crystal & symmetry & system & measured & method & result \\
\hline
orthorhombic ordered Sn$_{0.5}$Si$_{0.25}$Ge$_{0.25}$O$_{2}$ & No. 47 & biaxial ε$_{∥}$ = -0.5%, (001) plane & - & AM05 & volume per atom 10.7 Å³ per atom \\
hexagonal TiWN$_{2}$ & No. 187 & biaxial ε$_{∥}$ = +1%, (0001) plane & - & rev-vdW-DF2 & ⟨v$_{F}$⟩ 2.589 10⁵ m/s \\
monoclinic CsH$_{2}$SbO$_{4}$ & No. 4 & lattice parameters set to CsH$_{2}$PO$_{4}$ values & - & PBE+D3 & calculated band gap E$_{g}$ 2.82 eV \\
orthorhombic InGaAlSb$_{3}$ & No. 44 & [001] axis strained uniaxially by +1% & - & mBJ & calculated smallest direct gap 0.905 eV \\
rhombohedral perovskite CsGeI$_{3}$ & - & - & - & PET-OMat-S (machine-learned potential) & heat of formation -0.97 eV/atom \\
Li2TaNbO6 & C2 & - & - & DFT-PBEsol & shortest Ta–neighbor distance in the first coordination shell 1.958 angstrom; maximum first-shell Ta–neighbour separation r$_{max}$ 2.030 angstrom \\
trigonal Zr$_{5}$NbN$_{6}$ & No. 164 & - & - & MACE-MPA-0 (machine-learned potential) & bulk modulus B$_{0}$ 258 GPa \\
hexagonal MoSSe & No. 187 & [11$\bar{2}$0] axis strained uniaxially by +1% & MoSSe (Janus 1H monolayer, P3m1): optical gap = 1.75 eV (monolayer, 77 K, photoluminescence) & HSE06@PBE & calculated band gap E$_{g}$ 1.16 eV \\